MEAM (force field) predicts that the (111) surface of L12 Pt3Ni (4.5 Å thick) (remark: not the ground state) has a surface energy of 1.68 J m⁻². GGA-PBEsol predicts that the (11-20) surface of rhombohedral Ba2N (space group R-3m) (4.0 Å thick) (remark: doubtful) has an average DOS within approximately ±0.2 eV of the Fermi level of 0.255 states/eV per atom. GGA-PBEsol gives Na2Li2ScNbN4 (space group Pm) an average volume per atom of 11.7 Å3/atom. GGA-PBE predicts that monoclinic Hg2Zn3Te2SSe2 (space group Cm) has an average volume per atom of 28.0 Å3/atom. GGA-PBEsol predicts that a neutral Sn-on-Si antisite (site 1 of 5) in SnSi5C6 (space group P3m1) (48-atom cell, from the pure elements) has a defect formation energy of 2.59 eV. HSE06@PBE predicts that an ultrathin sheet of hexagonal InS (space group P63/mmc) (2-layer) has an E_vac − E_CBM of 4.50 eV. GGA-PBE predicts that the (11-20) surface of trigonal BaSb2O6 (space group P-31m) (8.1 Å thick) has an ionisation energy of 6.91 eV. PBE+D3(BJ) gives CdIn2O4 (space group I41/amd) a theoretical largest energy gap near the Fermi level of 1.050 eV and a theoretical HOMO-LUMO gap of 1.050 eV. r²SCAN predicts that the (010) surface of monoclinic AuSe (space group C2/m) (5.6 Å thick) has an average DOS within approximately ±0.2 eV of the Fermi level of 0.471 states/eV per atom. LDA gives triclinic Mg2ZnCdCl8 (space group P-1) a bulk modulus B of 29 GPa. GGA-PBE gives the (100) surface of tetragonal RuCuAl4 (space group I422) (12.0 Å thick) a WF of 4.13 eV. GGA-PBEsol predicts that the (11-20) surface of trigonal ordered In0.5Ga0.5Sb (space group P3m1) (4.5 Å thick) has an ionisation energy of 5.07 eV. LDA predicts that monoclinic GeSiN2O (space group Cm) has a cell parameter a of 5.607 Å, a unit cell dimension b of 9.058 Å, a length of lattice vector c of 4.967 Å, a mass density of 3.811 g/cm3, an avg. NN distance r_NN of 1.702 Å and a β angle of the conventional unit cell of 90.49 degrees. GGA-PBE predicts that a neutral Hf vacancy in rock-salt HfN (space group Fm-3m) (32-atom cell, Hf-rich) (remark: doubtful: it includes the strain energy of another functional's geometry) has a defect formation energy of 1.93 eV. GGA-PBE predicts that the (100) surface of monoclinic MgSiO3 (space group C2/m) (10.4 Å thick) has an E_vac − E_CBM of 3.46 eV. MACE-MPA-0 (machine-learned potential) predicts that Ga2LuScO6 (space group Cm) has a formation energy of -2.80 eV/atom. GGA-PBE gives NaCl an average volume per atom of 22.9 Å3/atom. When NaCl (Fm-3m) is measured, the volume is 22.19 Å³/atom (diffraction). SevenNet-0 (machine-learned potential) predicts that rhombohedral YSc3In4O12 (space group R3) has an average volume per atom of 13.0 Å3/atom. GGA-PBE gives a neutral Ge-site vacancy in rhombohedral GeSb2Te4 (space group R-3m) (28-site supercell, all Δμ = 0 relative to the elemental phases) a defect formation energy of 0.66 eV. LDA predicts that a neutral Mg vacancy (site 1 of 2) in Mg2GeSiN4 (space group P21) (32-atom cell, from the pure elements) has a defect formation energy of 6.87 eV. GGA-PBEsol gives tetragonal Fe6CoPt (space group P4/mmm) a cell parameter a of 4.045 Å and a length of lattice vector c of 5.758 Å. PBE0@PBE gives the (010) surface of monoclinic ordered AlP0.25As0.75 (space group Cm) (4.0 Å thick) a theoretical VBM–CBM gap of 3.52 eV. PET-MAD-S 1.6 (machine-learned potential) predicts that B1 BaTe has an average volume per atom of 43.7 Å3/atom. Experiment gives it a volume of 42.62 Å³/atom (diffraction). LDA predicts that the (110) surface of zinc-blende InSb (space group F-43m) (14.1 Å film) (remark: doubtful: it includes the strain energy of another functional's geometry) has a surface energy of 0.51 J m⁻².